Simulation summary

| Crystal | Space group | Functional | Formation energy [eV/atom] | lab value |
|---|---|---|---|---|
| PbPd4GeAs2 | #6 | r2SCAN+rVV10 | -0.3 | - |
| Sn4Ca23NaO32 | #65 | r2SCANh | -2.9 | - |
| La4SI5 | #12 | r2SCAN+rVV10 | -1.8 | - |
| Zn7PtO16 | #148 | r2SCAN | -0.7 | - |
| ZnBa2Se3 | #62 | r2SCAN | -1.9 | - |
| B20 GaPt | - | r2SCAN | -0.7 | formation enthalpy -114.6 kJ/mol (298 K, direct synthesis calorimetry) |
| 1T-Ta2CS2 | #164 | vdW-DF-cx | -1.0 | - |
| half-Heusler FeNbSb | - | r2SCAN | -0.3 | - |
| GaHo2Te | #63 | r2SCAN+rVV10 | -1.2 | - |
| Mo8Cu16O31S | #1 | r2SCANh | -1.3 | - |
| LaLuSe3 | Cmcm | r2SCAN+rVV10 | -2.2 | - |
| CuBi24Sb7Te48 | #8 | r2SCAN+rVV10 | -0.2 | - |